Computed values

orthorhombic ZrIrB2 (Pnma); r2SCAN; bulk modulus 250 GPa
orthorhombic Ti2VCN2 (Immm); PBEsol; bulk modulus 304 GPa
orthorhombic BiPtRh2O6 (Cmmm); r2SCAN; bulk modulus 214 GPa
trigonal Co2B6O9F3(NO3) (P3); r2SCAN+U+rVV10; bulk modulus 76 GPa
trigonal LiMnTe2 (P-3m1); r2SCAN; bulk modulus 37 GPa
orthorhombic NiPd4Se (Cmmm); PBEsol; bulk modulus 163 GPa
orthorhombic neodymium cobaltate (Pnma); r2SCAN+U; bulk modulus 200 GPa; vs measured: bulk modulus = 165 GPa (295 K, lattice parameters under high pressure)
cubic ordered GaAs0.75P0.25 (P-43m); r2SCAN; bulk modulus 76 GPa
cubic lithium nitridoferrate(III) (Li3FeN2) (Ia-3); r2SCAN; bulk modulus 104 GPa
trigonal Mo3C2 (P-3m1); r2SCAN; bulk modulus 302 GPa
cubic ZrNbFe4 (F-43m); r2SCAN; bulk modulus 149 GPa
tetragonal Hf2W3Mo2Zn (P4/mmm); r2SCAN; bulk modulus 201 GPa